[PBE] γ-iron (remark: not the ground state): mean distance to the nearest neighbour = 2.460 Å, lattice constant a = 3.480 Å, mean distance from the Fe site to its 12 nearest neighbours = 2.460 Å; vs measured: a = 3.647 Å (γ (fcc), above 912 °C)
[PBE] SnSiO4 in P21, at 3 GPa: mean electron mass = 0.50 m_e
[r2SCAN] Mo2WTaP4 in No. 25, +1.6% biaxial strain in (001), no Poisson relaxation: mean distance to the nearest neighbour = 2.494 Å, shortest distance from Mo to its first shell of neighbours = 2.484 Å, longest distance from Mo to its first shell of neighbours = 2.509 Å
[PET-MAD-S 1.6 (machine-learned potential)] BiHg2Cl in No. 160: volume = 34.9 Å³/atom
[PBEsol] AlNiReLu in No. 216, biaxially strained by +1.2% in the (001) plane: density = 11.93 g/cm³, mean distance to the nearest neighbour = 2.724 Å, shortest distance from Al to its first shell of neighbours = 2.724 Å, longest distance from Al to its first shell of neighbours = 2.724 Å, strain normal to the (001) plane = -1.457 %
[optB88-vdW] wurtzite CdS in P63mc: volume = 26.1 Å³/atom; vs measured: volume = 25.12 Å³/atom (diffraction)
[PBEsol] defect chalcopyrite cadmium indium telluride, +0.8% strain applied along the [001] axis: hole mass (harmonic mean over directions) = 0.168 m_e, energy relative to the unstrained cell = 0.160 meV/atom, uniaxial stress, positive in tension = 0.190 GPa
[r²SCAN+rVV10] CdMnC2O6 in No. 148, in the MnFeC2O6 lattice: net moment = 0.50 μB/atom